Simulation summary

MACE-MPA-0 (machine-learned potential) predicts that MnNiSiV [No. 119] (at 16 GPa) has an atomic volume of 10.6 Å³/atom. r2SCAN+rVV10 predicts that OSn [No. 186] (remark: doubtful: it includes the strain energy of another functional's geometry) has a relative energy E_rel (reference: Cmc21 structure) of 421.6 meV/atom. LDA gives MoS₄Ta [No. 187] (remark: doubtful: it includes the strain energy of another functional's geometry) an E_form of -1.14 eV atom⁻¹. GFN1-xTB (tight binding) gives Co2NiSi6 [Immm] (+0.5% uniaxial strain along [001]) an atomic volume of 14.0 Å³/atom. PET-OMat-S (machine-learned potential) predicts that AlGaN₂ [No. 8] (-2% biaxial strain in the (100) plane) has an atomic volume of 10.9 Å³/atom. revTPSS predicts that W3Mo [P2/m] has a D(E) averaged from about 0.2 eV below to about 0.2 eV above E_F of 0.456 states/eV per atom and an average v_F of 7.583 10⁵ m/s. r2SCAN predicts that HfWC [P3m1] (remark: without LO-TO splitting) has a maximum zone-center phonon frequency (no LO-TO splitting) of 651 cm⁻¹. PBEsol gives Ag₃H₄LiSn₂ [No. 5] a density of 6.724 g/cm^3, a mean nearest-neighbor separation of 1.806 Å, a lattice constant a of 5.466 Å, a length of lattice vector b of 10.49 Å, a unit cell dimension c of 5.604 Å and a cell angle beta (conventional cell) of 118.5 degrees. PBEsol gives SrPtZnGa [R3m] an E_form of -0.61 eV atom⁻¹. PBEsol+U predicts that NaFeO2 [C2/m] (-2% biaxial strain in the (001) plane) has a magnetization M of 0.00 Bohr magnetons per atom. When unstrained NaFeO2 (R-3m) is measured, the saturation moment per atom is 1.25 μB (in a saturating field, pulsed-field magnetization to 25 T). r2SCAN predicts that GaN₃ScY [No. 156] has an atomic volume of 11.8 Å³/atom. MACE-MPA-0 (machine-learned potential) gives Ba₂BiO₆Ta [No. 25] an atomic volume of 18.5 Å³/atom. PBE predicts that Ga₃InN₄ [No. 6] has a lattice constant a of 5.384 Å, a length of lattice vector b of 3.301 Å, a unit cell dimension c of 5.754 Å, a density of 6.172 g/cm^3, a mean nearest-neighbor separation of 1.985 Å and a cell angle beta (conventional cell) of 90.09 degrees. PBEsol predicts that CuLa₂P₂Se [No. 187] has an E_form of -0.81 eV atom⁻¹. PET-OMat-S (machine-learned potential) gives Co₃Ru₂Si₁₀ [No. 139] a softest optical mode frequency at q = 0 (negative if unstable) of 77.03 cm⁻¹. PET-OMAD-S+D3(BJ) (machine-learned potential) predicts that In₄SSeTe₂ [No. 8] has an E_form of -0.34 eV atom⁻¹.